Simulation summary

[HSE06] Sc4C3 in I-43d, +1.5% biaxial strain in the (001) plane: mean atomic volume = 13.6 Å^3/atom
[PBEsol] SbAgSe2 in R-3m: ΔEf = -0.19 eV per atom [experimental value: SbAgSe2 (Fm-3m): formation enthalpy -91 kJ/mol (298 K, EMF)]
[PBEsol+DMFT] CoPS in Pmn21: largest screened d-shell local moment in the paramagnetic phase = 0.035 μB, max. d-shell μ_inst = 1.302 μB
[PBEsol] Ti4CoO8 in C2/m: softest optical mode frequency at q = 0 (negative if unstable) = 86.52 cm⁻¹
[r2SCAN] AuAl3In2Se8 in P-4, on the lattice of AgAl3In2Se8: me* = 0.19 m_0
[r2SCAN] Ga2B6N5P3 in P3m1: me* = 0.39 m_0
[WC] CaAu4Ag2 in I4/mmm (remark: doubtful: it includes the strain energy of another functional's geometry): ΔEf = -0.34 eV per atom
[mBEEF] BaMn2NP in Cmcm, at 7.5 GPa (remark: not the ground state): mean density of states in a window of roughly ±0.2 eV centred on EF = 0.581 states/eV per atom, spin polarisation near the Fermi level = 5.47 %
[r2SCAN+D3(BJ)] NaTiSe4 in P2_1/c: mean atomic volume = 23.7 Å^3/atom [experimental value: volume 23.86 Å³/atom (diffraction)]
[TM] ZnTe (zinc telluride) in R3m: hole conductivity effective mass (directional harmonic mean) = 0.264 m_0 [experimental value: ZnTe (zincblende, F-43m): hole mass 0.65 m_e (300 K)]
[HSE06] Cr3C2 (chrome carbide) in Cmcm: mean atomic volume = 8.6 Å^3/atom [experimental value: Cr3C2 (Pnma): volume 9.02 Å³/atom (diffraction)]
[optPBE-vdW] ordered Cu2Zn0.5Hg0.5SnSe3Te in Cm, +1.5% uniaxial strain along [010]: strain energy per atom = 0.877 meV atom⁻¹, uniaxial normal stress (compression negative) = 0.722 GPa
[PBEsol+SOC] SmOF (samarium oxyfluoride) in P4/nmm: mean density of states in a window of roughly ±0.2 eV centred on EF = 2.523 states/eV per atom, largest local spin magnetic moment μ_spin = 4.957 μB, largest absolute orbital contribution to an atom's magnetic moment = 2.018 μB
[HSE06] Pt2Cu3 in I4/mmm (remark: without LO-TO splitting): highest optical phonon frequency at Γ = 234 cm⁻¹
[r2SCAN] BaLuCuCoO5 in P4mm: mean atomic volume = 12.5 Å^3/atom
[HSE06] Hf2V3Rh in R-3m: elastic constant C33 = 313.2 GPa, elastic constant C44 = 95.77 GPa, νH = 0.312, speed of sound (longitudinal, polycrystalline) = 5.328 km/s, polycrystalline transverse sound velocity = 2.785 km/s, θD from the mean sound velocity = 367.9 K